double perovskite Sr2CaIrO6 by r2SCAN meta-GGA -> shear modulus 59 GPa, Young's modulus 152 GPa
Ti5MoN6 [C2/m, #12] by r2SCAN meta-GGA -> shear modulus 180 GPa, Young's modulus 451 GPa
Zr3As [P42/n, #86] by r2SCAN meta-GGA -> shear modulus 63 GPa, Young's modulus 161 GPa
Ta2MoN2 [P4/nmm, #129] by r2SCAN meta-GGA -> shear modulus 152 GPa, Young's modulus 396 GPa
In12OsV3O28 [Imm2] by r2SCAN meta-GGA -> shear modulus 68 GPa, Young's modulus 180 GPa
La2NiSn4 [Amm2, #38] by r2SCAN meta-GGA -> shear modulus 37 GPa, Young's modulus 94 GPa
Ni2FeO4 [Fd-3m, #227] by r2SCAN meta-GGA -> shear modulus 60 GPa, Young's modulus 163 GPa
beta-CdP2 by DFT (PBEsol) -> shear modulus 29 GPa, Young's modulus 76 GPa
Nb5Pt3 [Cmmm, #65] by r2SCAN meta-GGA -> shear modulus 66 GPa, Young's modulus 181 GPa
CuAsSe [Pnma] by r2SCAN meta-GGA -> shear modulus 27 GPa, Young's modulus 71 GPa
cristobalite-type BPO4 [I-4] by r2SCAN meta-GGA -> shear modulus 66 GPa, Young's modulus 148 GPa
marcasite-type RuTe2 by r2SCAN meta-GGA -> shear modulus 76 GPa, Young's modulus 186 GPa
LaNi4O(AsO3)(AsO4)2 [P1, #1] by r2SCAN meta-GGA -> shear modulus 42 GPa, Young's modulus 108 GPa
Ca12V7ReO32 [P1, #1] by r2SCAN meta-GGA -> shear modulus 30 GPa, Young's modulus 80 GPa
MnIn31P32 [P-43m] by r2SCAN meta-GGA -> shear modulus 29 GPa, Young's modulus 77 GPa
K2Sr3Br8 [C2/m, #12] by r2SCAN meta-GGA -> shear modulus 5 GPa, Young's modulus 12 GPa
Gd2Zn6Ge3 [P-62m, #189] by r2SCAN meta-GGA -> shear modulus 57 GPa, Young's modulus 141 GPa
L12 ScAl3 [Pm-3m] by DFT (PBEsol) -> shear modulus 76 GPa, Young's modulus 179 GPa; vs lab value: shear modulus = 68 GPa, Young's modulus = 166 GPa (295 K)
inverse perovskite Ti3InN by r2SCAN meta-GGA -> shear modulus 68.5 GPa, Young's modulus 179 GPa
Ta3Al [Cmcm, #63] by r2SCAN meta-GGA -> shear modulus 82 GPa, Young's modulus 215 GPa
Ruddlesden–Popper Cs3Pb2Br7 by r²SCAN+rVV10 -> shear modulus 7 GPa, Young's modulus 19 GPa
Mn4Fe3Al [C2/m, #12] by r2SCAN meta-GGA -> shear modulus 67 GPa, Young's modulus 165 GPa
Ba3AlSb3 [Cmce, #64] by r2SCAN meta-GGA -> shear modulus 17 GPa, Young's modulus 44 GPa
Ti3TaAl2C2 [P3m1, #156] by r²SCAN+rVV10 -> shear modulus 132 GPa, Young's modulus 312 GPa
LaCu2Ga2 [I4/mmm] by r²SCAN+rVV10 -> shear modulus 34 GPa, Young's modulus 92 GPa
ZnNiAl4O8 [F-43m, #216] by r²SCAN+U -> shear modulus 82 GPa, Young's modulus 219 GPa
Ba3Au4Sb4 [Immm, #71] by r²SCAN+rVV10 -> shear modulus 29 GPa, Young's modulus 74 GPa
orthorhombic I [Cmce, #64] by r²SCAN+rVV10 -> shear modulus 9 GPa, Young's modulus 23 GPa
MgV2O4 [I41/a, #88] by r²SCAN+U -> shear modulus 71 GPa, Young's modulus 187 GPa
CdTe by r²SCAN+rVV10 -> shear modulus 14 GPa, Young's modulus 37 GPa; vs lab value: shear modulus = 13.9 GPa (polycrystal), Young's modulus = 36.5 GPa
Bi2Cd3Al2Te3 [R3m, #160] by r²SCAN+rVV10 -> shear modulus 18 GPa, Young's modulus 47 GPa
Ga4TeSe3 [P63mc] by r²SCAN+rVV10 -> shear modulus 19 GPa, Young's modulus 47 GPa